{"compound": "LaRu2Si2", "space_group": "I4/mmm", "method": "PW91", "atomic volume [Å³/atom]": 18.0}
{"compound": "Al2PAs", "space_group": "P3m1", "system": "+2.4% biaxial strain in the (11-20) plane, other dimensions held", "method": "HSE", "calculated VBM–CBM gap [eV]": 2.24}
{"compound": "zinc-blende cadmium selenide", "space_group": "No. 216", "method": "PET-OMAD-S (machine-learned potential)", "G_H [GPa]": 14.54, "isotropic Young's modulus in the Voigt–Reuss–Hill (VRH) scheme [GPa]": 39.85, "C11 [GPa]": 62.04, "C12 [GPa]": 45.65, "C44 [GPa]": 21.35, "Voigt-Reuss-Hill Poisson ratio ν_VRH": 0.370, "observed": "CdSe (F-43m): Young's modulus 53 GPa (film, on GaSb (211)B substrate, nanoindentation); CdSe (P63mc): shear modulus 15.29 GPa (polycrystal, 295 K, from pulse-echo speeds of sound), Poisson's ratio 0.37"}
{"compound": "cubic lithium oxide (Li2O)", "space_group": "No. 225", "method": "DFT-LDA", "calculated VBM–CBM gap [eV]": 4.96, "observed": "optical gap 6.6 eV (optical absorption)"}